Calculated properties

crystal  space group  case  theory  remark  result  measured
MnRhCoGa  F-43m  -  GGA-PBEsol  -  volume 12 Å³/atom  -
cubic spinel cupric chromite  -  neutral H interstitial, 28-atom cell, from the pure elements  r2SCAN+rVV10  -  defect formation energy -0.1 eV  -
TaMo  C2/m  (100) surface, 15.9 Å film  EAM (force field)  -  surface energy 2.6 J/m2  -
NiTeO4  Imma  neutral vacant O site (next to 1 Ni and 2 Te), 24-atom cell  r²SCAN  not the ground state  net spin moment of the cell 8 μB; largest spin moment on one atom 1.653 μB  -
Ca2LuSbO6  R-3  -  optPBE-vdW  -  mean electron mass 0.42 m_e  -
SnHg3Se4  Pmn21  -  SevenNet-0 (machine-learned potential)  -  energy of formation -0.2 eV/atom  -
Rb2CaZn2S4  C2/m  -  TASK  -  calculated band gap 4.2 eV  -
Hf3GaN2  P63/mmc  neutral B interstitial, 48-atom cell  r²SCAN  -  largest shift of a host atom 0.290 Å  -
La2YNi2B2N3  I4/mmm  -  r²SCAN  -  density of states within about 0.4 eV of the Fermi level 0.393 states/eV per atom  -
KLiO  Cmce  (001) surface, 9.6 Å film  GW (G0W0@PBE)  -  calculated smallest direct gap 4.022 eV  -
Sc8C3Se3O  R-3m  neutral N interstitial, 30-atom cell  BEEF-vdW  -  density of states within about 0.4 eV of the Fermi level 0.305 states/eV per atom  -
1T-SnSe2  P-3m1  -  r2SCAN+rVV10  -  lattice constant a 3.830 Å; lattice constant c 6.233 Å  a = 3.811, c = 6.136 Å (diffraction)